{"formula": "tetragonal AlTcSi", "sg": "I4mm", "xc": "r2SCAN meta-GGA", "density [g/cm³]": 6.34, "energy above competing phases [meV/atom]": 12, "cohesive energy [eV/atom]": 5.51}
{"formula": "monoclinic Ca₂P₂Se₆", "sg": "P2₁/c", "xc": "HSE06 hybrid DFT", "computed least direct gap [eV]": 3.21, "computed band gap with spin-orbit coupling [eV]": 3.17}
{"formula": "orthorhombic Pd₄YSi₂ (2 1 0) surface", "sg": "Pnma", "xc": "r2SCAN meta-GGA", "work function [eV]": 3.62}
{"formula": "tetragonal Sr₂H₂Te", "sg": "I4/mmm", "xc": "an estimate of Ce³⁺'s light (PBEsol ΔSCF and a learned potential's force constants, scaled to measurement)", "estimated energy of Ce³⁺'s 5d-4f emission [eV]": 1.78}
{"formula": "orthorhombic TaAlO₄", "sg": "Cmmm", "xc": "r2SCAN meta-GGA", "bulk modulus [GPa]": 238}
{"formula": "monoclinic Bi₃SbS₆ (1 0 2̄) surface", "sg": "P2₁/m", "xc": "r2SCAN meta-GGA", "ionization energy [eV]": 5.46}
{"formula": "tetragonal Ta₅As₄", "sg": "I4/m", "experimental value": "volume 18.29 Å³/atom (diffraction)", "xc": "r2SCAN+rVV10", "volume [Å³ per atom]": 18.3}
{"formula": "monoclinic Cu₄Y₄K₂Se₉", "sg": "C2/m", "xc": "r2SCAN, harmonic", "lowest optical phonon at Γ (negative if imaginary) by r2SCAN [cm⁻¹]": 36, "highest phonon at Γ without the LO shift by r2SCAN [cm⁻¹]": 224, "lowest phonon among the waves that double the cell (negative if imaginary) by r2SCAN [cm⁻¹]": 22, "most imaginary phonon (negative, or 0 if there is none) by r2SCAN [cm⁻¹]": 0, "top of the phonon spectrum by r2SCAN [cm⁻¹]": 239, "mean phonon frequency by r2SCAN [cm⁻¹]": 130}
{"formula": "rhombohedral Au₁₂Cu₆Li (213̄1) surface", "sg": "R3̄", "xc": "r2SCAN meta-GGA", "work function [eV]": 4.82}
{"formula": "monoclinic V₃CaO₈", "sg": "P2₁/m", "xc": "r2SCANh", "remark": "the magnetic order is undecided", "largest atomic moment [μB]": 0.42, "magnetisation [T]": 0.08, "lead of parallel spins over the best other order [meV per magnetic atom]": 0.0}
{"formula": "NiAs-type TiSe", "xc": "r2SCAN meta-GGA", "density [g/cm³]": 5.83, "energy above competing phases [meV/atom]": 32, "cohesive energy [eV/atom]": 4.85, "states at Fermi level [per eV per atom]": 0.56}
{"formula": "orthorhombic Ca₂PN₃", "sg": "Cmce", "case": "gap: HSE06, wavelength: 589, thickness: 500", "xc": "r2SCAN with independent particles and HSE06's gap, at 589 nm", "refractive index at 589 nm, if that lies below the direct gap": 2.19, "birefringence at 589 nm, if that lies below the direct gap": 0.085}
{"formula": "rhombohedral AgSbTe₂", "case": "neutral Ag-site vacancy (V_Ag)", "xc": "r2SCAN+rVV10", "change of the net moment by a vacancy [μB]": 0.00}
{"formula": "orthorhombic NaSi₂N₃ (1 1 0) surface", "sg": "Cmc2₁", "xc": "r2SCAN+rVV10", "ionization energy [eV]": 4.57}
{"formula": "monoclinic Ag₂TeO₃", "sg": "P2₁/c", "xc": "r2SCAN+rVV10", "bulk modulus [GPa]": 55}
{"formula": "cubic RhHf", "sg": "Pm3̄m", "xc": "r2SCAN+rVV10", "density [g/cm³]": 13.71, "energy above competing phases [meV/atom]": 67, "cohesive energy [eV/atom]": 7.13, "states at Fermi level [per eV per atom]": 0.86}
{"formula": "cubic Mo₆GeSi", "sg": "Pm3̄", "xc": "r2SCAN meta-GGA", "shear modulus [GPa]": 135, "Young's modulus [GPa]": 345}
{"formula": "hexagonal NbCs₃Cl₈", "sg": "P6₃mc", "xc": "r2SCAN+rVV10", "volume [Å³ per atom]": 32.4}
{"formula": "trigonal GdLa₂O₃ (101̄2) surface", "sg": "P3̄m1", "xc": "the study of adsorption in HSE06+D4 (starting from r2SCAN's structures)", "adsorption energy of OH by HSE06+D4 [eV]": -2.15}
{"formula": "cubic SnZn₃Cd₁₂Se₁₆", "sg": "I4̄3m", "case": "substrate: InAs(001)", "xc": "r2SCAN+rVV10", "strain at the best simple match to InAs(001) [%]": 22.7, "smallest cell that fits InAs(001) within 2% [Å²]": 148}
{"formula": "orthorhombic SrSbO₂Cl", "sg": "Cmcm", "xc": "r2SCAN meta-GGA", "electronic permittivity by r2SCAN": 3.88}
{"formula": "orthorhombic ZrLa₂N₃", "sg": "Immm", "xc": "r2SCAN meta-GGA", "formation energy [eV per atom]": -1.61}
{"formula": "orthorhombic FeV₂Si (1 0 1) surface", "sg": "Ama2", "xc": "r2SCAN meta-GGA", "surface energy [J/m²]": 2.45}
{"formula": "tetragonal FeTc₂Ge₅", "sg": "P4̄n2", "xc": "r2SCAN meta-GGA", "magnetic moment [μB per atom]": 0.00}
{"formula": "alpha-GaCuO₂", "xc": "r2SCAN meta-GGA", "elongation of the equilibrium shape": 1.86, "flatness of the equilibrium shape": 1, "share of the equilibrium shape on its main form of face [%]": 90, "mean surface energy of the equilibrium shape [J/m²]": 0.934, "formation energy of a 5 nm particle [eV per atom]": -1.414, "sphericity of the equilibrium shape": 0.80}
{"formula": "NaGdF4", "sg": "P1", "xc": "r2SCAN meta-GGA", "shear modulus [GPa]": 42, "Young's modulus [GPa]": 108}
{"formula": "tetragonal ZnBeSi₂P₄", "sg": "I4̄", "xc": "r2SCAN meta-GGA", "density [g/cm³]": 2.97, "energy above competing phases [meV/atom]": 10, "cohesive energy [eV/atom]": 3.94}
{"formula": "tetragonal CdMgTe₂", "sg": "I4̄2d", "xc": "HSE06 hybrid DFT", "computed least direct gap [eV]": 2.45, "computed band gap with spin-orbit coupling [eV]": 2.16}
{"formula": "monoclinic WHgO₄", "sg": "C2/c", "xc": "r2SCAN+rVV10", "depth of the self-trapped hole's level [eV]": 0.79, "hole self-trapping energy [eV]": 0.06, "depth of the level of a hole self-trapped on O [eV]": 0.00}
{"formula": "cubic IrRuTi₂ (1 1 0) surface", "sg": "Fm3̄m", "xc": "r2SCAN+rVV10", "surface energy [J/m²]": 2.34}
{"formula": "monoclinic Ga₂InP₃", "sg": "Cc", "xc": "TASK", "computed excess of the least direct gap over the band gap in TASK [eV]": 0.04}
{"formula": "orthorhombic NiSc₂Si₃ (1 1 1) surface", "sg": "Fmmm", "xc": "r2SCAN meta-GGA", "remark": "on (111), next to Ni, Sc and Si", "energy of H2's fragments side by side in r2SCAN [eV]": -0.61}